When Si (Fd-3m) is measured, the smallest direct gap is 3.4 eV (298 K, at Γ).
Task: estimate the DFT-HSE06 result for diamond cubic Si in Fd-3m.
Answer: calculated min. direct gap 3.341 eV

Task: estimate the DFT-PBE result for a (010) thin film of AlAs3GaIn (about 10 Å thick ({100} on the underlying tetragonal axes)).
Answer: calculated min. direct gap 0.945 eV

Q: What does DFT-PBE give for the (110) surface plane of Na2S in Fm-3m (15.8 Å film)?
A: The calculated min. direct gap is 2.479 eV.

Measurements on AsIn (wurtzite, P63mc) find a band gap of 0.48 eV (nanostructure, 10 K, polarized photocurrent spectroscopy).
Task: estimate the DFT-HSE06 result for the (11-20) surface plane of wurtzite AsIn in P6_3mc (12.9 Å film).
Answer: calculated min. direct gap 1.371 eV

Task: estimate the rev-vdW-DF2 result for Br4CdPb in P2/m.
Answer: calculated min. direct gap 2.899 eV

In experiments on bulk GeS (Pnma), the smallest direct gap is 1.6 eV (single crystal, room-temperature absorption).
Task: estimate the DFT-HSE06 result for a two-dimensional crystal of orthorhombic GeS in Pnma (2 layers).
Answer: calculated min. direct gap 2.168 eV

In the lab, bulk S2Sn (P-3m1) shows a smallest direct gap of 2.88 eV (optical measurement).
Q: What does r2SCAN+D3(BJ) give for a two-dimensional crystal of 4H-S2Sn (2 layers)?
A: The calculated min. direct gap is 1.997 eV.

In the lab, bulk O2Ti (anatase, I41/amd) shows a smallest direct gap of 3.5 eV.
Task: estimate the DFT-PBE result for the (010) surface plane of O2Ti in Pnma (3.8 Å film).
Answer: calculated min. direct gap 3.613 eV